Computed values

We ran r2SCAN on ZnHg$_3$MgTe$_5$ (R3m) (-1.2% [11$\bar{2}$0] uniaxial strain) (remark: doubtful: the gap is so narrow that the bands may be crossed or inverted) and found that its computed minimum direct band gap is 0.091 eV.
When In$_2$O$_3$ (Pbcn) (+3% biaxial strain in (010), no Poisson relaxation) is calculated with PBE0-1/3, the computed minimum direct band gap is 3.711 eV, the ΔE vs. the undeformed cell is 27.71 meV/atom and the mean biaxial stress (tension positive) is 11.34 GPa. In experiments on unstrained In2O3 (bixbyite, Ia-3), the band gap is 2.9 eV.
When RbPbTlBr6 (P312) (+1.5% biaxial strain in the (11-20) plane, other dimensions held) is calculated with HSE06, the computed minimum direct band gap is 2.491 eV.
We ran HSEsol on Bi$_2$LuO$_4$Cl (P4/mmm) (in the SmBi$_2$O$_4$Cl lattice) and found that its computed minimum direct band gap is 2.509 eV.
We ran GW (G₀W₀@PBE) on Ga$_2$O$_3$ (R3m) and found that its computed minimum direct band gap is 3.512 eV. As measured, Ga2O3 (β, C2/m) has a smallest direct gap of 4.9 eV (ARPES).
We ran GW (G₀W₀@HSE06) on Cu4Zn2Si2Se5S3 (P1) (+2.25% shear strain between [001] and [100]) and found that its computed minimum direct band gap is 2.178 eV.
When CuLa$_2$LiO$_2$S$_2$ (P$\bar{4}$m2) (+1.6% biaxial strain in (100), no Poisson relaxation) is calculated with r2SCAN+D4, the computed minimum direct band gap is 2.346 eV.
We ran M08-HX on Al$_4$InP$_4$Sb (R3m) and found that its computed minimum direct band gap is 3.749 eV.
We ran HSE06 on Ag2ScF5 (Immm) (at 3 GPa) and found that its computed minimum direct band gap is 3.535 eV.
When monoclinic ZrO2 (P21/c) (-3.6% uniaxial strain along [010]) is calculated with PBEsol0, the computed minimum direct band gap is 6.292 eV. Experiment gives unstrained ZrO2 (monoclinic, P21/c) a smallest direct gap of 5.3 eV (electron energy loss spectroscopy).
When Al$_7$N$_2$P$_4$As (R3m) (in the Ga$_7$N$_2$P$_4$As lattice) is calculated with HSE06, the computed minimum direct band gap is 0.449 eV.
We ran GW (G₀W₀@r2SCAN) on Ta$_2$O$_5$ (Pmmn) and found that its computed minimum direct band gap is 4.560 eV. When Ta2O5 (Amm2) is measured, the band gap is 4.0 eV (powder, diffuse reflectance).
When chalcopyrite CuBS$_2$ (+3% biaxial strain in (110), no Poisson relaxation) is calculated with HSE06, the computed minimum direct band gap is 2.967 eV. As measured, unstrained CuBS2 (I-42d) has a band gap of 3.61 eV (powder, UV-Vis diffuse reflectance).
When cuprite Cu$_2$O ((111) in-plane biaxial strain of -1.5%) is calculated with RS-DDH, the computed minimum direct band gap is 1.533 eV. Experiment gives unstrained Cu2O (Pn-3m) a band gap of 2.2 eV (0 K).
We ran r2SCAN+D3(BJ)+SOC on 3R-WS$_2$ (R3m) (+4.5% [11$\bar{2}$0]/[0001] shear strain) and found that its computed minimum direct band gap is 1.691 eV. Experimentally, unstrained WS2 (3R, R3m) has a smallest direct gap of 2.06 eV (77 K, A exciton transition energy, exciton binding not added).
We ran SOGGA11 on ZnGaInO$_4$ (R3m) ((10$\bar{1}$0) in-plane biaxial strain of +1%) and found that its computed minimum direct band gap is 1.521 eV. As measured, unstrained ZnGaInO4 (R-3m) has a band gap of 3.27 eV (powder, optical gap).
When Tl$_2$Li$_3$Br$_5$ (C2/m) ((001) in-plane biaxial strain of -0.5%) is calculated with HSE06, the computed minimum direct band gap is 4.240 eV.
We ran HSE06 on Cs2RbRhCl6 (Fm-3m) (+1.5% shear strain between [110] and [001]) and found that its computed minimum direct band gap is 3.509 eV.
We ran HSE06 on CuAgCa$_2$As$_2$ (P$\bar{6}$m2) and found that its computed minimum direct band gap is 0.587 eV and its reciprocal of the direction-averaged inverse hole effective mass is 0.091 mₑ.
We ran HSE06 on W$_2$BiAgO$_8$ (P$\bar{1}$) and found that its computed minimum direct band gap is 3.079 eV, its reciprocal of the direction-averaged inverse hole effective mass is 1.711 mₑ, its G$_{Hill}$ is 41.46 GPa, its VRH Young's modulus is 107.8 GPa, its Poisson's ratio (Voigt–Reuss–Hill average) is 0.300 and its polycrystalline P-wave velocity is 4.215 km s⁻¹.
We ran HSE06 on CdPb$_6$STe$_6$ (R3m) and found that its computed minimum direct band gap is 1.039 eV.
We ran HSE06 on CaF2 (Fm-3m) and found that its computed minimum direct band gap is 9.673 eV. Experimentally, CaF2 (Fm-3m) has a smallest direct gap of 12.1 eV (far-UV reflectance).
We ran HISS on Ga$_2$Ag$_2$GeO$_6$ (C2/m) and found that its computed minimum direct band gap is 3.409 eV.
When Zn$_3$Cd$_2$MgSe$_6$ (P3m1) is calculated with MN15-L, the computed minimum direct band gap is 1.635 eV.